How well do first-principles methods describe Co4Ta2O9 (P-3c1)?

Lattice constant a. Experiment gives 5.172 Å (powder, 295 K, X-ray diffraction), 5.181 Å (Nb2Mn4O9 type) and 5.17 Å (trigonal buckled honeycomb, single crystal X-ray diffraction). Calculations give 5.212 Å with PBE+U.

Bulk modulus. In the lab it is 170.6 GPa (equation-of-state fit to high-pressure cell volumes). Calculations give 179 GPa with r²SCAN+U, 182 GPa with r2SCAN and 185 GPa with r²SCAN+U+rVV10.

Highest zone-center phonon (calculated without LO-TO splitting). Measurements give 799 cm⁻¹ (polycrystal, 295 K, Raman). Calculations give 798 cm⁻¹ with r²SCAN+U.